According to GGA-PBE, Mn substituting for Cd (next to 4 S) in HgCd2S2Se (P3m1) (1 in 8) has a highest spin moment of any atom of 4.098 Bohr magnetons.
Experiment gives Cl2 Co1 H4 O2 (C2/m) an ordered moment of 3.3 μB (for Co, roughly, in a ferrimagnetic phase that a magnetic field induces, by neutron diffraction, on a single crystal). At the GGA-PBEsol level, monoclinic Cl2 Co1 H4 O2 (C2/m) shows a highest spin moment of any atom of 2.518 Bohr magnetons.
At the GGA-PBE level, a neutral Sc-site vacancy (VSc) in trigonal ordered Sc₀.₅Al₀.₅N (P3m1) (supercell size: 36 atoms) shows a highest spin moment of any atom of 0.446 Bohr magnetons.
At the HSE level, VNbO4 (Imm2) shows a highest spin moment of any atom of 1.357 Bohr magnetons.
At the r²SCAN level, Ta replacing Mo (TaMo) in double perovskite Sr₂ZnMoO₆ (I4/m) (sublattice concentration 1/4) shows a highest spin moment of any atom of 0.092 Bohr magnetons.
According to GGA-PBE, La substituting for Sr in Sr (Fm-3m) (6.25% La) has a highest spin moment of any atom of 0.312 Bohr magnetons.
At the HSE level, Fe substituting for Ti in Sr2TiMoO6 (I4/m) (1 in 4) shows a highest spin moment of any atom of 3.820 Bohr magnetons.
According to HSE, monoclinic Cr2 S4 Ti1 (C2/m) has a highest spin moment of any atom of 2.771 Bohr magnetons.